1. (0001)-oriented Sb2Te surface (P-3m1): r²SCAN+rVV10 surface energy γ 0.26 J m⁻²
2. potassium iron disulfide (KFeS2) (C2/m), (1 0 -1) facet: r2SCAN surface energy γ 0.20 J m⁻²
3. NaVN2 (I-42d): HSEsol computed minimum direct band gap 2.60 eV, mass per unit volume 3.23 g/cm3, energy relative to the most stable decomposition products 41 meV per atom
4. Rb2In6As4Se (Fmm2), temperature: 600, bands: hse06, carriers: holes, doping: 19: perturbation theory (r²SCAN) high-frequency dielectric constant used as input to AMSET 11.9
5. Bi2TaTi (P4mm): r2SCAN bulk resistivity at room temperature 15.7 uOhm cm
6. Ga6La4O15 (Ima2): r2SCAN mass per unit volume 5.94 g/cm3, energy relative to the most stable decomposition products 12 meV per atom, E_coh 5.79 eV atom⁻¹
7. stannite CdCu2GeTe4: r²SCAN+rVV10 computed Kane energy E_P of the lowest direct interband transition 6.31 eV
8. Sn4MgPr2 (Pnma), wavelength: 633, thickness: 10: PBEsol, for the best-conducting or the mean polarisation (remark: above a zero of ε1 at 2.04 eV that is too damped to count) energy ħω_pl of the lowest plasma resonance (highest-conductivity or mean polarisation) 12.85 eV
9. Hf4C3N (R-3m): r2SCAN mass per unit volume 12.89 g/cm3, energy relative to the most stable decomposition products 8 meV per atom, E_coh 7.98 eV atom⁻¹, electronic DOS g(E_F) 0.14 per eV per atom
10. TiYO3 (Pca2_1): r²SCAN+U mean atomic volume 12.6 Å³/atom; vs observed: TiYO3 (Pnma): volume 11.55 Å³/atom (293 K, diffraction)
11. Ta2MoO8 (Cmm2): r²SCAN+rVV10 bulk modulus B 228 GPa
12. Al3Li (R-3m): PBEsol mass per unit volume 2.23 g/cm3, energy relative to the most stable decomposition products 60 meV per atom, electronic DOS g(E_F) 0.37 per eV per atom
13. BiCuTeSe (R3m): r2SCAN enthalpy of formation -0.23 eV atom⁻¹
14. In2Hg3 (I-43d): r²SCAN, for the best-conducting or the mean polarisation energy ħω_pl of the lowest plasma resonance (highest-conductivity or mean polarisation) 9.35 eV
15. GaBe2LiSe4 (I-42m): r²SCAN+rVV10 mass per unit volume 4.35 g/cm3, energy relative to the most stable decomposition products 38 meV per atom, E_coh 3.86 eV atom⁻¹
16. CdAlBiTe (R3m), temperature: 300: r²SCAN+rVV10 largest eigenvalue of κ_lat (r2SCAN, phonon BTE, T = 300 K) 6.53 W/m-K, direction-averaged phonon thermal conductivity of the isotopically pure crystal at 300 K from the Boltzmann transport equation with r2SCAN 6.34 W/m-K, Γ_4ph/Γ_total of heat-carrying phonons at 300 K (r2SCAN, BTE) 26.4 %, phonon mean-free-path at a normalised accumulated thermal conductivity of 0.5 at 300 K (Peierls–Boltzmann equation, r²SCAN) 92.0 nm, κ_lat along the a axis at 300 K from the phonon Boltzmann equation in r2SCAN 6.53 W/m-K, r2SCAN lattice thermal conductivity κ_L in the b direction at 300 K from the phonon Boltzmann equation 6.53 W/m-K